DFT results

1. PrNi₃O₆ in C2: r2SCAN (remark: 4f moments left out) net magnetization 0.0 μB/atom
2. CuZnGaSe₃ in Cm: r2SCANh computed band-gap energy 1.1 eV
3. RaBaSiS4 in Pnma: r2SCAN+rVV10 E_hull (compound itself excluded from the hull) 15 meV/atom
4. pyrite-type ZnS₂: PBE computed band-gap energy 1.4 eV [observed: band gap 2.7 eV]
5. KLiTiF₆ in P4/nmm: r2SCAN+U volumetric mass density 2.77 g/cc, E_hull (compound itself excluded from the hull) 10 meV/atom
6. RbCuS in P6₃/mmc: r2SCAN (remark: the crystal is unstable) ΔE_rxn for S(s) loss 0.84 eV per S atom
7. CuCrO2 in R-3m: r2SCAN+rVV10 average volume per atom 11 A^3/atom [observed: volume 10.91 Å³/atom (diffraction)]
8. SrBiO₂I in Cmcm: HSE06 computed minimum direct band gap 4.29 eV
9. ordered Hf₀.₅Zr₀.₅B₂ in Cmmm: r2SCAN volumetric mass density 8.08 g/cc, E_hull (compound itself excluded from the hull) 438 meV/atom, energy of cohesion 6.76 eV/atom, D(E_F) 0.13 per eV per atom
10. Ba₂MnNbO₆ in I4/mmm: r2SCAN net magnetization 0.0 μB/atom
11. L12 ZrPt₃: r2SCAN bulk modulus K 242 GPa
12. B₂CN₂ in Pm: r2SCAN+rVV10 formation enthalpy -1.1 eV/atom
13. PaNiSi in I4₁md: r2SCAN modulus of rigidity (G) 52 GPa, Young's modulus 140 GPa
14. HgC₂F₆ in R3̄m: r2SCAN+rVV10 computed band-gap energy 5.8 eV
15. ZnIn₂S₄ in C222₁, spin-restricted: r2SCAN+rVV10 formation enthalpy -0.8 eV/atom
16. TlI-type AgCl in Cmcm: PBE average volume per atom 21 A^3/atom [observed: AgCl (Fm-3m): volume 21.33 Å³/atom (diffraction)]